Simulation summary

Crystal & Symmetry & System & Theory & Remark & Result & measured \\
\hline
W4S5Se3 & Pm & +1% biaxial strain in the (001) plane & r2SCAN+D3(BJ) & - & directionally averaged hole effective mass (harmonic mean) 0.682 m0; strain energy per atom 3.149 meV atom⁻¹; ⟨σ$_∥$⟩ (tension positive) 2.709 GPa & - \\
Li$_2$CuO$_2$ & Immm & - & HSEsol & - & max. atomic spin moment m$_s$ 0.697 μB & ordered moment = 0.96 μB (orthorhombic Immm, for Cu, powder neutron diffraction) \\
Pb3ZnSnS5 & I4mm & - & PBEsol & doubtful: the gap is so narrow that the bands may be inverted & directionally averaged hole effective mass (harmonic mean) 0.306 m0 & - \\
InAl$_4$P$_5$ & R3m & [0001] axis strained by +1%, remaining dimensions unchanged & PBEsol & - & directionally averaged hole effective mass (harmonic mean) 0.356 m0; strain energy per atom 1.020 meV atom⁻¹; uniaxial stress σ (positive in tension) 1.558 GPa & - \\
As2SeTe2 & R-3m & - & PBE+D3(BJ) & - & cell volume per atom 25.5 A^3/atom & - \\
CsCl & Fm-3m & constrained to the RbCl lattice & PW91 & - & computed min. direct gap 5.056 eV & unstrained CsCl (Pm-3m): band gap = 8.3 eV \\
TaNb$_3$Co$_{12}$ & Pmm2 & -1.2% uniaxial strain parallel to [010] & PBEsol & - & cell volume per atom 11.5 A^3/atom & - \\
MoWS4 & - & sheet, +3% biaxial strain in its plane & PBE & - & computed min. direct gap 1.514 eV & - \\
SnO$_2$ & P3$_2$21 & - & PET-OMAD-S+D3(BJ) (machine-learned potential) & - & cell volume per atom 15.0 A^3/atom & SnO2 (P42/mnm): volume = 11.92 Å³/atom (diffraction) \\
ZrVSi$_2$ & Pmn2$_1$ & - & LDA & - & cell volume per atom 14.7 A^3/atom & - \\
InGaAs$_2$ & P3m1 & constrained to the InGaSb$_2$ lattice & PBE & doubtful & shear modulus (VRH average) 20.24 GPa; isotropic Young's modulus in the Voigt–Reuss–Hill (VRH) scheme 41.40 GPa; C$_{11}$ 42.18 GPa; C$_{12}$ 3.43 GPa; C$_{13}$ -2.28 GPa; C$_{33}$ 48.00 GPa & - \\
natrite (Na$_2$CO$_3$) & - & - & HSE06@PBE & - & computed band-gap energy 5.67 eV & - \\